moncheite (PtTe2) / r2SCAN+rVV10 / E_form: -0.43 eV atom⁻¹ [measured: formation enthalpy -81 kJ/mol (powder, 298.15 K, calorimetry)]
α-quartz GeO2 / rSCAN (remark: doubtful: it includes the strain energy of another functional's geometry) / E_form: -1.76 eV atom⁻¹ [measured: formation enthalpy -131.7 kcal/mol (quartz type)]
SnGe4SSe4 (space group C2/m, no. 12) / PBEsol / E_form: -0.27 eV atom⁻¹
MgYAuIn (space group F-43m, no. 216) / LDA (remark: doubtful: it includes the strain energy of another functional's geometry) / E_form: -0.61 eV atom⁻¹
TiTaSi4 (space group Amm2, no. 38) / SevenNet-l3i5 (machine-learned potential) / E_form: -0.50 eV atom⁻¹
CoAg2Al3 (space group P3m1, no. 156) / PBE / E_form: -0.12 eV atom⁻¹
Li3PTe4 (space group I-42m, no. 121) / r²SCAN (remark: doubtful: it includes the strain energy of another functional's geometry) / E_form: -0.57 eV atom⁻¹
ZnGeCl6, 2D sheet / PBEsol / E_form: -0.95 eV atom⁻¹